Computed values

Within PET-MAD-S 1.6 (machine-learned potential), 3C-silicon carbide (space group F$\bar{4}$3m) (uniaxial strain ε = +1.2% along [110]) is found to have a volume of 10.4 Å³/atom. Experiment gives unstrained SiC (F-43m) a volume of 10.35 Å³/atom (diffraction).
Within r2SCAN, IrRhAl$_{2}$ (space group P3m1) is found to have a volume of 14.4 Å³/atom.